Computed values

Q: What does LDA give for Ga-jadeite (NaGaSi2O6)?
A: The computed band-gap energy is 3.96 eV.

Q: What does PBE give for Ge2SnZrO6 in Fm-3m?
A: The computed band-gap energy is 1.57 eV.

Q: What does revTPSS give for zinc-blende Si0.5Sn0.5?
A: The computed band-gap energy is 0.49 eV.

Q: What does MS2 give for CoAgAl in I4mm?
A: The computed band-gap energy is 0.00 eV.

Q: What does GW (G0W0 from PBE) give for CaMg2AsBi in P3m1?
A: The computed band-gap energy is 1.13 eV.

Q: What does PBEsol give for KLiTe in P4/nmm (-1% biaxial strain in the (001) plane)?
A: The computed band-gap energy is 2.50 eV.

Q: What does r2SCAN give for LiAlO2 in P41212 (+1.6% biaxial strain in the (001) plane, other dimensions held)?
A: The computed band-gap energy is 5.28 eV.

Q: What does HSEsol give for cubic barium zirconate in Pm-3m?
A: The computed band-gap energy is 4.60 eV.
Measurements on BaZrO3 (Pm-3m) find a band gap of 5.1 eV (powder, UV-vis diffuse reflectance).

Task: estimate the HSE06@PBE result for rhombohedral KO3I.
Answer: computed band-gap energy 3.02 eV
Experiment gives KO3I (P1) an optical gap of 4.02 eV (single crystal, 298 K, optical absorption edge).

Task: estimate the HSE06@PBE result for AuAsF4 in Cmmm.
Answer: computed band-gap energy 1.79 eV

Task: estimate the rev-vdW-DF2 result for PbCdO2 in Cm (keeping the SnCdO2 lattice).
Answer: computed band-gap energy 1.34 eV

Q: What does PBEsol give for W2MoSi6 in C2/m (uniaxial strain ε = +0.75% along [100])?
A: The computed band-gap energy is 0.00 eV.

Task: estimate the PBEsol result for vacancy-ordered double perovskite Cs2SnCl6 in Fm-3m (at 2 GPa).
Answer: computed band-gap energy 2.36 eV
In experiments on Cs2SnCl6 (vacancy-ordered double perovskite, Fm-3m) at ambient pressure, the band gap is 3.9 eV.

Q: What does HSE06@PBE give for ordered Mg0.25Cd0.5Zn0.25S in P3m1 (uniaxial strain ε = +1.6% along [11-20])?
A: The computed band-gap energy is 2.38 eV.

Q: What does PBE give for RhNiCuAl in P4mm?
A: The computed band-gap energy is 0.00 eV.

Q: What does LDA give for BaSrTi2O6 in Fm-3m?
A: The computed band-gap energy is 1.77 eV.
As measured, Ba0.5Sr0.5TiO3 (alloy, Pm-3m) has an optical gap of 3.2 eV (film, spin-coated at 8000 rpm on Si(100), annealed 850 C, reflectance Tauc plot).

Task: estimate the LDA result for ordered In0.4Al0.6N in R3m (-1% isotropic strain within the (0001) plane).
Answer: computed band-gap energy 1.01 eV

Q: What does PBE give for NiCu2Al5 in Pmm2?
A: The computed band-gap energy is 0.00 eV.

Task: estimate the SCAN result for ZrNbC2 in R-3m.
Answer: computed band-gap energy 0.00 eV

Task: estimate the GFN1-xTB (tight binding) result for Chevrel-phase NaMo6Se8 (-2.4% isotropic strain within the (0001) plane).
Answer: computed band-gap energy 0.00 eV

Task: estimate the PBEsol result for sodium silicide (NaSi) in I41/acd.
Answer: computed band-gap energy 0.78 eV

Task: estimate the r²SCAN+SOC result for Pb3Si5 in Pmm2 (uniaxial strain ε = +1% along [100]).
Answer: computed band-gap energy 0.00 eV

Task: estimate the HSE06@PBE result for a sheet of SnGeSeTe (+0.8% uniaxial strain along a shortest lattice vector).
Answer: computed band-gap energy 0.85 eV

Task: estimate the SCAN result for KTiOSe in Pmm2.
Answer: computed band-gap energy 0.15 eV

Task: estimate the HSE06 result for Rb4ZrSe4 in P-43m (keeping the Rb4TiSe4 lattice).
Answer: computed band-gap energy 3.70 eV

Q: What does GW (G0W0 from PBE) give for ordered In0.5Ga0.5P in P3m1 (uniaxial strain ε = +3% along [11-20])?
A: The computed band-gap energy is 1.10 eV.
Experimentally, unstrained In0.5Ga0.5P (alloy, F-43m) has a band gap of 1.9 eV (298 K, direct, random alloy (disordered Ga/In)).

Task: estimate the PBE result for CaGa2 in P6/mmm (started as P6/mmm).
Answer: computed band-gap energy 0.00 eV

Task: estimate the PBE0 result for lead selenide (PbSe) in P63/mmc.
Answer: computed band-gap energy 2.33 eV
In experiments on PbSe (phase not stated), the band gap is 0.27 eV (bulk).

Task: estimate the PBE result for montroydite (mercuric oxide) in Pnma (sheared by +2.25% between the [001] and [100] axes).
Answer: computed band-gap energy 1.12 eV
Experimentally, unstrained HgO (Pnma) has a band gap of 1.9 eV (powder).

Q: What does PBE give for ordered Ba0.5Ca0.5Mg2P2 in P2/m (+3% (100) biaxial strain, out-of-plane dimension fixed)?
A: The computed band-gap energy is 1.21 eV.

Task: estimate the HSE06+D3(BJ) result for ordered In0.5Ga0.5P0.5Sb0.5 in P3m1 (P = 3 GPa).
Answer: computed band-gap energy 0.86 eV

Q: What does RPBE give for RuMoN2 in P4/mmm?
A: The computed band-gap energy is 0.00 eV.